{"formula": "magnesium orthogermanate (Mg₂GeO₄)", "sg": "Fd-3m, no. 227", "case": "(100)-oriented surface", "xc": "r²SCAN+U+rVV10", "valence band maximum below the vacuum level [eV]": 7.68}
{"formula": "calcium bismuth niobate (CaBi₂Nb₂O₉)", "sg": "Cmc2₁, no. 36", "xc": "DFT (r2SCAN)", "mass per unit volume [g/cm^3]": 6.96, "formation energy ΔEcp relative to the most competing phases [meV/atom]": -26, "energy of cohesion [eV atom⁻¹]": 5.72}
{"formula": "luzonite-type Ga₃InP₄", "case": "(310)-oriented surface", "xc": "DFT (r2SCAN)", "E_surf [J m-2]": 1.00}
{"formula": "magnesium cyanamide (MgCN₂)", "sg": "R-3m, no. 166", "xc": "an optimally tuned hybrid (PBE-based)", "calculated difference between the minimum direct gap and the fundamental gap with the optimally tuned hybrid functional [eV]": 0.80, "tuned short-range exact-exchange admixture [%]": 36.4, "Wannier function spread (tuning orbital) [Å²]": 3.23}
{"formula": "Co2AlB2", "sg": "Cmmm", "xc": "DFT (r2SCAN)", "shear modulus [GPa]": 118, "Young's modulus of elasticity [GPa]": 303}
{"formula": "Sn₆Mn₆Sc", "sg": "P6/mmm, no. 191", "xc": "DFT (r2SCAN)", "remark": "the magnetic order is undecided", "largest atom-resolved magnetic moment [Bohr magnetons]": 3.57, "magnetisation μ0M [T]": 0.00, "modulus of the electron spin polarization P(EF) [%]": 0.00, "energy of the lowest non-ferromagnetic order relative to the ferromagnetic state [meV per magnetic atom]": -4, "experiment": "ordered moment = 2.15 μB (powder, for Mn, 2 K, neutron diffraction)"}
{"formula": "Ag₂GeTe₂Se", "sg": "Cmc2₁, no. 36", "case": "Cu_Ge defect", "xc": "the study of a defect in DD-RSH-CAM (in r²SCAN+rVV10's lattice)", "EC − ED (DD-RSH-CAM) [eV]": 0.82, "DD-RSH-CAM acceptor ionisation energy of the defect, measured from the valence band edge [eV]": 0.52, "distance of the deepest charge transition level from the closer band edge, calculated with DD-RSH-CAM [eV]": 0.32}
{"formula": "Ti3PdO", "sg": "I4/mcm", "case": "(101) surface", "xc": "DFT (r2SCAN)", "E_surf [J m-2]": 1.99}
{"formula": "TiZr₅N₆", "sg": "Cmcm, no. 63", "case": "(010)-oriented surface", "xc": "the study of adsorption in HSE06+D4 (starting from r²SCAN's structures)", "energy of adsorption of hydrogen from D4-corrected HSE06 [eV]": -1.19, "energy of adsorption of sulfur from D4-corrected HSE06 [eV]": -3.41, "difference in adsorption energies ΔE_ads(H) − ΔE_ads(S) from D4-corrected HSE06 [eV]": 2.22}
{"formula": "Cu2GeTe3", "sg": "Imm2", "case": "(101) surface", "xc": "the study of adsorption in BEEF-vdW (on RPBE's structures)", "BEEF-vdW ensemble uncertainty in the H adsorption energy [eV]": 0.07}
{"formula": "YBiGeO5", "sg": "Pbca", "xc": "DFT (r2SCAN)", "heat of formation [eV atom⁻¹]": -2.40}
{"formula": "Ga₂CaI₆", "sg": "R-3, no. 148", "xc": "r²SCAN+rVV10", "remark": "with most of the surface rearranged", "Wulff-averaged surface energy [J m-2]": 0.19, "equilibrium crystal shape (ECS) flatness": 1, "elongation ratio of the Wulff shape": 1.254, "formation energy of a 5 nm nanoparticle [eV atom⁻¹]": -0.870}
{"formula": "Mn₂Ni₆PbTe₃O₁₈", "sg": "P6₃/m, no. 176", "case": "V_O⁰ defect", "xc": "r²SCAN+U", "ΔM_tot per vacancy [Bohr magnetons]": 0.00}
{"formula": "Ni₅Zn₄Te₃O₁₈", "sg": "P3, no. 143", "xc": "r²SCAN+U", "remark": "the magnetic order is undecided", "largest atom-resolved magnetic moment [Bohr magnetons]": 1.70, "magnetisation μ0M [T]": 0.07, "energy of the lowest non-ferromagnetic order relative to the ferromagnetic state [meV per magnetic atom]": -3}
{"formula": "La3Pt5", "sg": "P-62m", "xc": "DFT (r2SCAN)", "mass per unit volume [g/cm^3]": 12.84, "formation energy ΔEcp relative to the most competing phases [meV/atom]": -12, "energy of cohesion [eV atom⁻¹]": 6.23, "N(EF) [per eV per atom]": 0.43}
{"formula": "TlZn3GaO6", "sg": "R3m", "xc": "DD-r²SCANH with spin-orbit coupling", "Eg^dir − Eg (DD-r2SCANH) [eV]": 0.00}
{"formula": "Zr₃YN", "sg": "Pm-3m, no. 221", "case": "(111)-oriented surface", "xc": "DFT (r2SCAN)", "WF [eV]": 3.85}
{"formula": "In₃NaAs₂Se₂", "sg": "P-4m2, no. 115", "xc": "DFT (r2SCAN)", "electronic contribution to the dielectric constant from r2SCAN": 7.64}
{"formula": "Pt₂TiMg", "sg": "Fm-3m, no. 225", "case": "(110)-oriented surface", "xc": "RPBE", "C adsorption energy (RPBE) [eV]": 2.12}
{"formula": "Cu4Al4(SO4)7(SeO4)", "sg": "Cm", "case": "(010) surface", "xc": "DFT (r2SCAN)", "remark": "perhaps lowered by a distortion", "E_surf [J m-2]": 0.56}
{"formula": "spinel manganese chromite", "xc": "r²SCAN+U", "O vacancy formation energy E_vac at the surface [eV]": 5.33}
{"formula": "AlCdCuTe₃", "sg": "I-42d, no. 122", "case": "(110)-oriented surface", "xc": "DFT (r2SCAN)", "E_surf [J m-2]": 0.34}
{"formula": "Sn₃InCa₃", "sg": "Imm2, no. 44", "xc": "r²SCAN+rVV10", "mean atomic volume [Å³ per atom]": 29.9}
{"formula": "Na2O2", "sg": "Immm", "case": "(013) surface", "xc": "DFT (r2SCAN)", "E_surf [J m-2]": 0.51}